Computed values

| Crystal | Space group | Case | Functional | Result | experiment |
|---|---|---|---|---|---|
| CoP2O6 | I4122 | - | PBE | net magnetic moment 0.00 μB/atom | - |
| Na3LaSb2 | Amm2, #38 | - | r²SCAN+rVV10 | volume 29.4 Å³/atom | - |
| KAu(CN)2 | R-3, #148 | - | r2SCAN | density 3.58 g/cm³; energy above competing phases 114 meV/atom; cohesive energy 4.98 eV/atom | density 3.45 g/cm³ (298 K) |
| Fr2TaOF5 | P21/m | - | HSE06 | computed least direct gap 6.73 eV | - |
| Ca4MgCdSb4 | Cm | - | r²SCAN+rVV10 | net magnetic moment 0.00 μB/atom | - |
| Li2MnCl4 | Imma, #74 | - | r²SCAN+U | density 2.43 g/cm³; energy above competing phases -4 meV/atom | - |
| CeCo9Si4 | I4/mcm, #140 | - | r2SCAN | density 7.60 g/cm³; energy above competing phases -6 meV/atom; cohesive energy 5.05 eV/atom; states at Fermi level 0.42 per eV per atom | - |
| Na2RuNbO6 | R-3, #148 | - | r²SCAN+rVV10 | computed band gap 1.08 eV | - |
| MnCr2SbO8 | Imm2 | - | r²SCAN+U | volume 10.1 Å³/atom | - |
| AgScTh2Se6 | P21/c | - | HSE06 | computed band gap 1.21 eV | - |
| IrSeBr | F-43m | - | HSE06 | computed band gap 1.95 eV | - |
| TlAu3S2 | P-3m1, #164 | element: Tl | PBEsol, harmonic | lowest optical phonon at Γ (negative if imaginary) by PBEsol 13 cm⁻¹; highest phonon at Γ without the LO shift by PBEsol 345 cm⁻¹; lowest phonon among the waves that double the cell (negative if imaginary) by PBEsol -5 cm⁻¹; top of the phonon spectrum by PBEsol 348 cm⁻¹ | - |
| KMnWBr6 | Cm, #8 | - | r²SCAN+U+rVV10 | density 4.39 g/cm³ | - |
| ZrNi4Cd | R-3m | - | r2SCAN | formation energy -0.27 eV/atom | - |
| ThTiO4 | P21/c, #14 | - | r2SCAN | net magnetic moment 0.00 μB/atom | - |
| PdF2 | Im-3m, #229 | - | r2SCAN | shear modulus 12.4 GPa; Young's modulus 32 GPa | - |
| La2Ag2O5 | Pbam, #55 | - | r2SCAN | formation energy -2.03 eV/atom | - |
| HfFeAs | Pnma | - | r2SCAN | net magnetic moment 0.00 μB/atom | - |
| quartz-type BAsO4 | P3121, #152 | - | diffusion Monte Carlo on cohesion (with LDA's fixed nodes, against r²SCAN) | correction by diffusion Monte Carlo to the cohesive energy 0.03 eV per atom | - |
| RbFeF4 | P-62m, #189 | - | r²SCAN+U | density 3.69 g/cm³; energy above competing phases 15 meV/atom | - |
| MgNiCo3O8 | R3m | - | r²SCAN+U | computed band gap 0.34 eV | - |
| Mn2Hg15O3 | C2/m, #12 | - | r2SCAN | largest atomic moment 3.43 μB; magnetisation 0.00 T; size of the spin polarisation at Fermi level 0.0 %; lead of parallel spins over the best other order -25 meV per magnetic atom | - |
| Be6Al2O9 | Cm, #8 | - | r²SCAN+U | net magnetic moment 0.00 μB/atom | - |
| MgSc2S4 thiospinel | - | - | r²SCAN+rVV10 | computed band gap 1.96 eV | band gap 3.0 eV (powder, 300 K, optical) |
| SiNH | Pca21 | - | r2SCAN | net magnetic moment 0.00 μB/atom | - |
| Au3In3Sn4Bi2 | P3m1, #156 | - | r2SCAN | density 9.49 g/cm³; cohesive energy 3.02 eV/atom; states at Fermi level 0.38 per eV per atom | - |
| Y2Ni3Ir | R-3m, #166 | - | r2SCAN | density 9.59 g/cm³; energy above competing phases -13 meV/atom; cohesive energy 5.42 eV/atom; states at Fermi level 1.05 per eV per atom | - |
| NiNb2N2 | I4/mmm | - | r2SCAN | computed band gap 0.00 eV | - |
| HoHSe | P-6m2, #187 | - | r2SCAN | volume 16.3 Å³/atom | - |
| SrBr | Ibam, #72 | - | r2SCAN | net magnetic moment 0.00 μB/atom | - |
| AlZrO2N | P3m1, #156 | - | rev-vdW-DF2 | formation energy -2.54 eV/atom | - |
| Mn2Co3 | I4/mmm | - | r2SCAN | volume 11.8 Å³/atom | - |